First-principles data

cubic LaAlO3 (Pm-3m) | MACE-MPA-0 (machine-learned potential) | E − E(I4/mcm) 6.03 meV per atom
GaSi2VO8 (I-4m2, #119) | DFT (PBE) | mass per unit volume 4.375 g cm⁻³ | mean nearest-neighbor separation 1.685 Å | a-axis lattice constant 6.188 Å | lattice parameter c 6.043 Å | Ga-site bond length averaged over the 8 nearest neighbours 2.140 Å
CsCrI3 (P63/mmc) | DFT (PBEsol) | mass per unit volume 5.088 g cm⁻³ | mean nearest-neighbor separation 3.053 Å | a-axis lattice constant 7.975 Å | lattice parameter c 6.703 Å | average distance from the I site to its first coordination shell 2.819 Å; vs experiment: a = 8.107, c = 6.917 Å (diffraction structure refinement)
CdMg2ZnS3Se (Cm, #8), ε_biax = -2.4% in the (001) plane | DFT (PBEsol) | directionally averaged hole effective mass (harmonic mean) 0.458 m₀ | strain energy E_s 5.197 meV per atom | average of the two in-plane principal stresses (tension taken as positive) -1.472 GPa
GaAlBi2 (P3m1, #156), -1.5% [0001] uniaxial strain | PW91 | density of electronic states g(E) within roughly 0.2 eV on either side of the Fermi level 0.036 states/eV per atom
Nb2O5 (niobium pentoxide) (Pmmn, #59) | CHGNet 0.3.0 (machine-learned potential) (remark: without LO-TO splitting) | highest-frequency Γ mode without LO–TO splitting 865 cm-1; vs experiment: Nb2O5 (H, P2/m): highest zone-centre phonon = 995 cm⁻¹ (298 K)
SnC (Fm-3m) | DFT (PBE) | volume 13.8 Å^3/atom
PbSi4CGe4 (Imm2, #44), ε_biax = +3% in the (001) plane | DFT-LDA | density of electronic states g(E) within roughly 0.2 eV on either side of the Fermi level 0.117 states/eV per atom | strain energy E_s 13.67 meV per atom | average of the two in-plane principal stresses (tension taken as positive) 3.783 GPa